DFT results

## MoSiC2 (P3m1, #156)
DFT-PBEsol results
formation energy: 0.3 eV per atom

## Mn3Sn (P6_3/mmc, #194)
optB86b-vdW results
remark: doubtful: it includes the strain energy of another functional's geometry
formation energy: 0.1 eV per atom

## CdAl2 (Immm, #71)
DFT-PBEsol results
formation energy: 0.1 eV per atom

## BaSrTi2O6 (Amm2, #38), phosphorus at the oxygen position (PO) (site 3 of 3), 4.17% P-doped
DFT-PBE results
net spin moment of the cell: 1 μB
largest spin moment on one atom: 0.320 μB

## Sn2SbCl (R-3m, #166)
DFT (LDA) results
volume: 28 Å³ per atom

## Pd3PtAs8 (R-3, #148)
PET-OMAD-S (machine-learned potential) results
volume: 18 Å³ per atom

## Ga2AlAsSb2 (Imm2, #44), (100) facet, 4.3 Å thick layer
WC results
electron affinity: 4.0 eV

## In4B2As3P3 (P1, #1)
DFT (LDA) results
remark: doubtful: it includes the strain energy of another functional's geometry
energy of mixing from In2BAs3 and In2BP3 in the Imm2 structure: -18.37 meV/atom

## Ni3TeO6 (R3, #146), neutral nickel vacancy defect (VNi) (site 2 of 3), 40-atom supercell
DFT-PBEsol results
mean outward shift of the defect site's first shell of neighbours: 0.091 Å
largest shift of a host atom: 0.132 Å

## Si2CGe (P3m1, #156)
DFT-PBE results
lattice constant a: 3.536 Å
lattice constant c: 5.969 Å

## Ge5C (P3m1, #156), neutral carbon vacancy defect (VC), C-rich environment, 24 atoms per supercell
DFT (LDA) results
remark: doubtful: it includes the strain energy of another functional's geometry
formation energy: -2.1 eV

## V2RuFe (P4/mmm, #123)
SevenNet-l3i5 (machine-learned potential) results
elastic constant C44: 41.53 GPa
Poisson's ratio (Hill average): 0.410
longitudinal speed of sound in a polycrystal: 6.397 km/s
transverse speed of sound in a polycrystal: 2.498 km/s
elastic Debye temperature: 360.8 K

## BiSbSeTe2, neutral tellurium vacancy defect (VTe) (next to 2 Bi and 1 Sb) in a sheet, 20-atom supercell
HSE06@PBE results
calculated widest gap near the Fermi level: 0.743 eV
calculated gap between filled and empty levels: 0.743 eV

## FeSi-type RuSi, (001) facet, 11.7 Å thick layer
DFT-PBE results
work function: 4.6 eV

## ZnHfO3 (R3c, #161)
DFT-PBE results
volume: 12 Å³ per atom

## alpha-Li3N
optB88-vdW results
hole mass (harmonic mean over directions): 1.374 m_e

## Al3P2As (Imm2), (010) surface, 5.9 Å film
HSE06@PBE results
ionization energy: 5.8 eV

## CoCu2 (Fm-3m, #225), (311) facet, 6.6 Å thick layer
DFT-PBEsol results
density of states within about 0.2 eV of the Fermi level: 0.866 states/eV per atom
spin polarisation near the Fermi level: -61.98 %
largest spin moment on one atom: 1.717 μB

## NaCl-type LaSe
DFT-PBE results
lattice constant a: 6.104 Å
density: 6.365 g/cm³
mean distance to the nearest neighbour: 3.052 Å
shortest distance between two atoms: 3.052 Å
experimental value: a = 6.067 Å (NaCl type (B1), powder, synchrotron x-ray diffraction)

## InGaS2 (P-3m1, #164)
DFT (LDA) results
hole mass (harmonic mean over directions): 0.300 m_e

## MgZnS2 (P-4m2, #115)
PBE+D3 results
volume: 21 Å³ per atom

## ScCu2InO4 (C2/m, #12)
MACE-MPA-0+D3(BJ) (machine-learned potential) results
volume: 13 Å³ per atom

## CrW3C2N2 (Fmm2, #42), neutral tungsten vacancy defect (VW) (next to 4 C and 2 N), biaxially strained by -2.4% in the (001) plane (ordered-cell indices), supercell of 24 atoms, chemical potentials of the pure elements
MACE-MPA-0 (machine-learned potential) results
formation energy: 2.1 eV

## CdO (F-43m), (110) surface, 10.8 Å film
rSCAN results
electron affinity: 5.3 eV